Experiment gives NbSi2 (P6222) a shear modulus of 153.2 GPa (single crystal, resonant ultrasound spectroscopy) and a Young's modulus of 362 GPa. We ran r²SCAN on hexagonal NbSi2 and found that its shear modulus is 152 GPa and its Young's modulus is 357 GPa.
We ran r²SCAN on the (110) surface of Ni2Cu2Zn3Ge (P4/mmm) (remark: on (110), nearest to Ni) and found that its barrier to splitting gaseous H2 in r2SCAN is 0.13 eV.
We ran an optimally tuned hybrid (PBE-based) on Al4Sb2SeTe2 (Cc) and found that its tuned share of exact exchange at short range is 29.6 % and its spread of the Wannier function that it's tuned on is 3.87 Å².
When AlAs6Ga3In2 (P21) is calculated with r2SCAN+rVV10, the density is 5.22 g/cm³, the energy above competing phases is 14 meV/atom and the cohesive energy is 3.47 eV/atom.